Computed values

DFT (PBEsol) gives B2Mn5 in #15 (+2% [010] uniaxial strain) a mean atomic volume of 9.2 Å^3/atom.
r2SCAN+D3(BJ) predicts that Se4Te2V3 in #156 has a formation energy per atom of -0.65 eV atom⁻¹.
PET-OMat-S (machine-learned potential) gives Co2PdPtSi2 in #115 a lowest zone-center optical phonon frequency (negative if imaginary) of 106.0 1/cm.
DFT (r2SCAN) gives La2ScSn2 in #71 an a-axis lattice constant of 4.653 Å, a b of 6.609 Å, a unit cell dimension c of 10.01 Å, a ρ of 6.046 g/cm³ and an average nearest-neighbor distance of 3.137 Å.
WC predicts that CuAu-ordered CuInS2 in P-4m2 has a formation energy per atom of -0.52 eV atom⁻¹. In the lab, CuInS2 (I-42d) shows a formation enthalpy of -221.7 kJ/mol.
mBEEF gives Al4HfIr5 in #123 (+0.75% [001] uniaxial strain) a mean atomic volume of 13.8 Å^3/atom.
DFT (r2SCAN) predicts that B3W2 in #44 ((100) in-plane biaxial strain of +1%) has a density of states within about 0.2 eV of the Fermi energy of 0.257 states/eV per atom, a strain energy of 4.086 meV per atom and a mean in-plane normal stress in the tension-positive convention of 6.751 GPa.
HSEsol predicts that GeTiO3 in P4mm (at 4 GPa) has a calculated bandgap of 2.59 eV.
PET-OMat-S (machine-learned potential) predicts that YPd4Cu2Si in R-3m (+1.5% biaxial strain in the (0001) plane) has a strain energy of 4.274 meV per atom and a mean in-plane normal stress in the tension-positive convention of 2.948 GPa.
DFT (PBEsol) gives Ba2Hf3O9Sr in #65 a calculated bandgap of 3.59 eV.
DFT (r2SCAN) predicts that Ba2BiHgSb in #36 (+1.5% biaxial (001) strain at constant perpendicular cell length) has an average nearest-neighbor distance of 3.242 Å, a minimum first-shell distance around Ba of 3.485 Å and a distance from Ba to its farthest first-shell neighbor of 3.649 Å.
DFT (r2SCAN) predicts that AuGa2LaRu in #129 has a ρ of 9.553 g/cm³, an average nearest-neighbor distance of 2.673 Å, an a-axis lattice constant of 4.534 Å, a unit cell dimension c of 9.748 Å and a mean Ru-site bond distance (CN = 5) of 2.459 Å.
PET-OMat-S+D3(BJ) (machine-learned potential) gives PbPdTi in #216 a mean atomic volume of 20.2 Å^3/atom.
DFT (PBEsol) predicts that BaCa2Sn in #63 (remark: without LO-TO splitting) has a highest-frequency Γ mode without LO–TO splitting of 178 1/cm.
DFT (r2SCAN) gives BiCaFSe2 in #129 a threshold energy for strong absorption (10 per micrometer) of 1.202 eV, a power reflection coefficient at 589 nm of 49.76 %, a RI at 589 nm of 3.218, an extinction coefficient at 589 nm of 2.798, a RI at 193 nm of 1.514 and an extinction coefficient at 193 nm of 1.776.
PET-OMat-S (machine-learned potential) gives Br2Fe2O4Sr3 in #139 (remark: without LO-TO splitting) a highest-frequency Γ mode without LO–TO splitting of 486 1/cm.
r2SCAN0 gives GeHfO3 in #160 a calculated minimum direct band gap of 5.749 eV.
GW (G0W0 from HSE06) gives C6H8O4 in #1 (4 GPa) a calculated bandgap of 6.52 eV.
hybrid DFT (HSE06) gives La3Mn2O7 in #139 a calculated bandgap of 0.00 eV.
DFT (PBEsol) gives CoCuSrZn in #160 (remark: without LO-TO splitting) a highest-frequency Γ mode without LO–TO splitting of 261 1/cm.
hybrid DFT (HSE06) predicts that LaO4Y2 in #63 ((001) in-plane biaxial strain of -0.75%) has a calculated bandgap of 0.00 eV.
MN12-L gives AgAl4Cu2Ir in #156 (under uniaxial strain of +1.6% in the [0001] direction, other dimensions fixed) a calculated bandgap of 0.00 eV.
DFT (r2SCAN) predicts that FeLa2ScSe6 in #225 (1 GPa) has a calculated bandgap of 0.00 eV.
DFT (PBEsol) gives AsSeU in #129 an incompressibility of 98 GPa. Experimentally, AsSeU (P4/nmm) has a bulk modulus of 99 GPa.
hybrid DFT (HSE06) predicts that Nb2Ni in #65 (atomic ordering with Cmmm symmetry) has a density of states within about 0.4 eV of the Fermi energy of 0.804 states/eV per atom.
SevenNet-l3i5 (machine-learned potential) gives BaLaTi2O6 in P4/mmm (at 10 GPa) a mean atomic volume of 12.1 Å^3/atom.
HSE06+BSE gives C4H8N2S2 in C2/c a ground-state direct-exciton binding energy of 1.891 eV, a lowest dipole-allowed exciton energy of 3.869 eV and a refractive index at λ = 589 nm from the Bethe–Salpeter equation of 1.915.
LAK gives Ba2O6SnTa in #123 (remark: doubtful: it includes the strain energy of another functional's geometry) a formation energy per atom of -2.87 eV atom⁻¹.
DFT (r2SCAN) predicts that S4Sr3Zn in #123 has a mean atomic volume of 25.3 Å^3/atom.
DFT (r2SCAN) gives post-spinel CaO4V2 a calculated bandgap of 0.00 eV. Measurements on it find an optical gap of 0.07 eV (onset of optical conductivity, optical conductivity from reflectivity).
vdW-DF-C09 predicts that HfP4Zr3 in #164 (P-3m1 chemical order, 5% hetero-pairs) (remark: doubtful: it includes the strain energy of another functional's geometry) has a formation energy per atom of -1.47 eV atom⁻¹.
MACE-MPA-0 (machine-learned potential) predicts that PtRuF6 in P312 has a mean atomic volume of 13.4 Å^3/atom.